Calculated properties

compound	space group	case	method	V/N [Å^3/atom]	experiment
Li4SSe	R-3m	-	r²SCAN	16.5	-
KLiCu2Br4	I222	+1% uniaxial strain along [010]	PBEsol	26.9	-
trigonal Lu₂ZrN₃	#164	-	mBEEF	12.8	-
tetragonal CaInN	#129	-	r2SCAN+rVV10	18.0	-
orthorhombic silicon(IV) oxide (SiO₂)	#40	-	PBEsol	15.4	SiO2 (P3221): volume = 12.58 Å³/atom (298 K, diffraction)
monoclinic BaSrZnB₂O₆	#8	-	MACE-MPA-0 (machine-learned potential)	12.9	-
monoclinic SnZr₃SeTe₇	#6	-	HSE06+D3(BJ)	28.3	-
rhombohedral ZrFe₄Co	#160	-	r²SCAN	13.4	-
InGa2AlP4	P-4m2	-0.5% biaxial strain in the (001) plane	TM	21.3	-
rhombohedral Ca₄N₂ClI	#166	-	PBEsol+D3(BJ)	19.4	-
tetragonal molybdenum(IV) oxide	-	-	TM	11.5	volume = 11.02 Å³/atom (diffraction)
trigonal RbCdIrCl₆	#149	-	MACE-MPA-0+D3(BJ) (machine-learned potential)	29.5	-